Calculated properties

barium sulfide (space group P6<sub>3</sub>/mmc), initialized in the wurtzite phase by DFT (PBEsol) -> frequency of the lowest Γ-point optical mode (negative values denote imaginary frequencies) 62.92 1/cm, average ε<sub>∞</sub> 3.967, isotropically averaged refractive index n(λ → ∞) 1.992, birefringence (n<sub>e</sub> − n<sub>o</sub>) 0.129; vs observed: BaS (B1, rock salt, Fm-3m): refractive index 2.155 (at 589 nm); BaS (rock-salt, Fm-3m): electronic permittivity 4.64
NiIn<sub>2</sub>O<sub>4</sub> (space group C2) by PBE+U -> largest atomic spin magnetic moment 1.770 μB
HfVN<sub>2</sub> (space group P-6m2) by PET-OMAD-S (machine-learned potential) -> cell volume per atom 10 Å³/atom
Zr<sub>2</sub>Pt<sub>3</sub>Se<sub>10</sub> (space group P-3m1) by DFT (PBE) -> calculated band gap 0.0 eV
ordered GaP<sub>0.5</sub>As<sub>0.25</sub>Sb<sub>0.25</sub> (space group Amm2) by PET-OMat-S (machine-learned potential) -> cell volume per atom 24 Å³/atom
NbMo (space group Cmmm), -1.5% isotropic strain within the (100) plane by DFT (PBEsol) -> a 3.234 Å, cell parameter along the b axis 4.478 Å, lattice parameter c 4.414 Å, crystal density 9.812 g/cm³, ⟨d<sub>NN</sub>⟩ 2.736 Å, smallest first-neighbour distance of niobium 2.736 Å
GeSi<sub>2</sub>N<sub>4</sub> (space group Pm), ε<sub>biax</sub> = -3% in the (100) plane, all other strains zero by GFN1-xTB (tight binding) -> directional harmonic mean hole mass ⟨1/m<sub>h</sub>*⟩⁻¹ 1.953 m₀, E(ε) − E(0) 28.75 meV atom⁻¹, mean in-plane normal stress in the tension-positive convention -13.78 GPa
ZrWN (space group Cm) by r2SCAN meta-GGA -> density of states N(E) averaged over approximately E<sub>F</sub> ± 0.2 eV 0.318 states/eV per atom
rutile SnO2 (space group P42/mnm), -0.75% uniaxial strain along [001] by revPBE (remark: without LO-TO splitting) -> highest optical phonon frequency at Γ 678 1/cm; vs observed: unstrained SnO2 (rutile, P42/mnm): highest zone-centre phonon 776 cm⁻¹ (single crystal, B2g, Raman)
ordered In<sub>0.25</sub>Ga<sub>0.5</sub>Al<sub>0.25</sub>P (space group Amm2) by DFT (PBEsol) (remark: without LO-TO splitting) -> highest optical phonon frequency at Γ 413 1/cm
V<sub>2</sub>FeAu (space group P4/mmm), under 4 GPa pressure by DFT (PBEsol) (remark: doubtful) -> magnetic moment 0.2 μB/atom
SnSi9C2 (space group Cm), -3% uniaxial strain along [010] by PET-OMat-S (machine-learned potential) -> cell volume per atom 17 Å³/atom
TiRu<sub>3</sub>Al<sub>6</sub> (space group Amm2), under 5 GPa pressure by r2SCAN meta-GGA -> density of states N(E) averaged over approximately E<sub>F</sub> ± 0.2 eV 0.336 states/eV per atom
ordered W<sub>0.5</sub>Mo<sub>0.5</sub>Se<sub>2</sub> (space group P-6m2), +1.2% isotropic strain within the (0001) plane by PBE0@PBE -> calculated smallest direct gap 2.510 eV; vs observed: unstrained W0.5Mo0.5Se2 (alloy, P63/mmc): smallest direct gap 1.56 eV (optical absorption at room temperature)
ordered Hf<sub>0.25</sub>Ti<sub>0.75</sub>Si (space group Pmmm) by r2SCAN meta-GGA -> cell volume per atom 15 Å³/atom
IrMo2Al (space group P4/mmm) by PET-OMat-S (machine-learned potential) -> second-order elastic constant C<sub>44</sub> 158.2 GPa, ν<sub>VRH</sub> 0.306, polycrystalline P-wave velocity 5.657 km s⁻¹, v<sub>t</sub> (polycrystal) 2.988 km s⁻¹, Debye temperature from elastic constants 402.1 K
delafossite-type copper tantalum nitride by LDA+U (remark: doubtful) -> electron effective mass m* 0.40 m₀
ordered BaTi<sub>0.5</sub>Zr<sub>0.5</sub>O<sub>3</sub> (space group P4/mmm), at the lattice parameters of Ba<sub>2</sub>HfZrO<sub>6</sub> by DFT (PBEsol) -> ⟨d<sub>NN</sub>⟩ 2.230 Å, mean distance d<sub>avg</sub> of the 6 nearest atoms from the Ti site 2.047 Å
Ni<sub>2</sub>InSb (space group Immm), under 8 GPa pressure by WC -> density of states N(E) averaged over approximately E<sub>F</sub> ± 0.2 eV 0.516 states/eV per atom, mean Fermi speed 4.724 10⁵ m/s
Ta4CN (space group P31m), +1% biaxial strain in the (0001) plane by DFT (PBEsol) -> density of states N(E) averaged over approximately E<sub>F</sub> ± 0.4 eV 0.337 states/eV per atom, E(ε) − E(0) 4.103 meV atom⁻¹, mean in-plane normal stress in the tension-positive convention 5.149 GPa
Zr<sub>3</sub>Cl<sub>4</sub>F<sub>2</sub>, two-dimensional crystal by DFT (PBEsol) -> E<sub>vac</sub> − E<sub>VBM</sub> 4.0 eV
hexagonal tungsten carbide (space group P-6m2) by DFT (PBEsol) -> crystal density 15.81 g/cm³, ⟨d<sub>NN</sub>⟩ 2.191 Å, a 2.898 Å, lattice parameter c 2.828 Å, mean distance d<sub>avg</sub> of the 6 nearest atoms from the W site 2.191 Å; vs observed: density 15.5 g/cm³ (ceramic, true specific gravity), a = 2.906, c = 2.837 Å (X-ray diffraction)
La<sub>3</sub>Mg (space group Pm-3m) by DFT (PBEsol) (remark: doubtful) -> density of states N(E) averaged over approximately E<sub>F</sub> ± 0.2 eV 1.255 states/eV per atom
niobium dioxide (space group I4<sub>1</sub>/amd), -1.5% isotropic strain within the (001) plane by DFT (PBE) -> cell volume per atom 12 Å³/atom; vs observed: unstrained NbO2 (I41/a): volume 11.69 Å³/atom (diffraction)
InB<sub>3</sub>Al<sub>2</sub>N<sub>6</sub> (space group P3m1) by DFT (PBE) -> crystal density 4.349 g/cm³, ⟨d<sub>NN</sub>⟩ 1.671 Å, a 2.932 Å, lattice parameter c 14.63 Å, mean distance d<sub>avg</sub> of the 4 nearest atoms from the B site 1.707 Å
ordered Cd<sub>0.5</sub>Hg<sub>0.25</sub>Zn<sub>0.25</sub>S (space group P3m1) by DFT (PBE) (remark: without LO-TO splitting) -> highest optical phonon frequency at Γ 307 1/cm
WSe2, sheet by HSE06@PBE -> calculated band gap 2.0 eV
FeS, sheet, on the lattice of FeSe by MS2 (remark: doubtful) -> density of states N(E) averaged over approximately E<sub>F</sub> ± 0.2 eV 0.462 states/eV per atom
LuRuB (space group P-62m), -1% isotropic strain within the (0001) plane by DFT (PBEsol) (remark: doubtful) -> density of states N(E) averaged over approximately E<sub>F</sub> ± 0.2 eV 0.697 states/eV per atom, E(ε) − E(0) 2.193 meV atom⁻¹
Ba<sub>2</sub>PbTi<sub>3</sub>O<sub>9</sub> (space group P4/mmm), under 5 GPa pressure by r2SCAN meta-GGA -> electron effective mass m* 0.66 m₀
ordered Sn<sub>0.125</sub>Ge<sub>0.125</sub>Si<sub>0.75</sub> (space group P-42m), under 1.5 GPa pressure by SevenNet-0 (machine-learned potential) -> cell volume per atom 22 Å³/atom
B1 lithium chloride, +1% isotropic strain within the (110) plane by DFT (PBEsol) -> crystal density 2.141 g/cm³, ⟨d<sub>NN</sub>⟩ 2.536 Å, smallest first-neighbour distance of lithium 2.536 Å, longest center-to-vertex distance in the Li coordination polyhedron 2.556 Å, perpendicular strain ε<sub>⊥</sub> along the (110) normal -0.536 %; vs observed: unstrained LiCl (rock-salt, Fm-3m): density 2.07 g/cm³